crystal; symmetry; system; method; result; lab value
nickel (Ni); -; +0.8% uniaxial strain along [001]; DFT (LDA); "density of states within about 0.2 eV of the Fermi energy 1.691 states/eV per atom; average Fermi velocity 2.802 10⁵ m/s; spin polarisation in the vicinity of the Fermi level -78.92 %; maximum atom-resolved spin moment 0.640 μ_B"; unstrained Ni (Fm-3m): ordered moment = 0.6 μB (for Ni, reduced to saturation at 0 K)
gallium selenide (GaSe); #194; -; MS2; density of states within about 0.2 eV of the Fermi energy 0.295 states/eV per atom; -